Computed values

| Formula | Space group | System | Theory | Remark | Result | expt. |
|---|---|---|---|---|---|---|
| 1T-TaS2 | No. 164 | freestanding sheet, 3 layers | r²SCAN+D3(BJ) | - | mean distance to the closest neighbouring atom 2.466 Å; thickness t measured between outermost atomic centres 14.91 Å; average interlayer spacing 5.936 Å | - |
| TaRhCu3Ni | No. 160 | - | MACE-MPA-0 (machine-learned potential) | - | formation enthalpy -0.16 eV per atom | - |
| SrCa3Pd4Cu2Ge6 | No. 8 | - | rev-vdW-DF2 | doubtful: it includes the strain energy of another functional's geometry | formation enthalpy -0.56 eV per atom | - |
| Ge8SSe3Te4 | No. 6 | S_Ge^0 defect (site 4 of 8), 32-atom cell, from the pure elements | r²SCAN+rVV10 | - | ΔE_f 0.78 eV | - |
| ordered Zr0.8Ti0.2N | No. 87 | - | vdW-DF2 | doubtful: it includes the strain energy of another functional's geometry | formation enthalpy -1.65 eV per atom | - |
| Cd10S2Te3Se5 | No. 6 | - | PET-OMat-S (machine-learned potential) | - | cell volume per atom 31.0 Å3/atom | - |
| YInO3 | P63cm | Pb substituting for Y (site 2 of 2), 1 in 6 | HSE | doubtful | computed widest band gap in the vicinity of the Fermi level 1.362 eV | undoped YInO3 (P63cm): band gap = 3.8 eV (powder, diffuse reflectance edge) |
| L12 TaIr3 | - | Au_Ir defect, 1 in 24 | LDA | - | mean density of states in a window of roughly ±0.4 eV centred on E_F 0.397 states/eV per atom | - |